Calculated properties

At the derived from diffusion Monte Carlo on cohesion (with LDA's fixed nodes, against r2SCAN+rVV10) level, AsSeI in P3m1 shows a lowering of the cohesive energy by diffusion Monte Carlo of 0.25 eV per atom.

At the DD-r2SCANH with spin-orbit coupling level, BaPbHgF6 in Imm2 shows a calculated band gap of 6.08 eV.

According to r2SCAN, SrMnO3 in C2/m has a largest atomic moment of 2.44 μB, a magnetisation of 0.00 T and a lead of parallel spins over the best other order of -87 meV per magnetic atom. As measured, SrMnO3 (Pm-3m) has an ordered moment of 2.6 μB (for Mn, 77 K, neutron diffraction).

At the HSE06+D3 level, Na2LaBiS4 in C2 shows a calculated band gap of 1.88 eV.

According to HSE06, FeAsO4 in I41md has a calculated band gap of 2.09 eV.

According to r2SCAN+rVV10, Ra2BaCl6 in P-62m has a net magnetic moment of 0.00 μB per atom.

At the PBEsol+U+V (U and V by linear response) level, CuNi4O5 in C2/m (element: Ni) shows a largest moment of an atom by PBEsol+U+V of 1.66 μB.

According to r2SCAN+U, LiCoGeO4 in Imma (spin polarisation off) has a volume of 9.3 Å³ per atom.

At the r2SCAN level, Cr5Mn2Fe in P4/mmm shows a volume of 13.0 Å³ per atom.

At the r2SCAN level, Lu3Zn4 in I4/mmm shows a formation energy of -0.31 eV per atom.

According to PBE, LaZn2Al in Cmcm has a volume of 21.9 Å³ per atom.

At the r2SCAN level, V3NiSb4 in Pma2 shows a density of 7.25 g/cm³, a cohesive energy of 3.84 eV/atom and a states at Fermi level of 0.255 per eV per atom.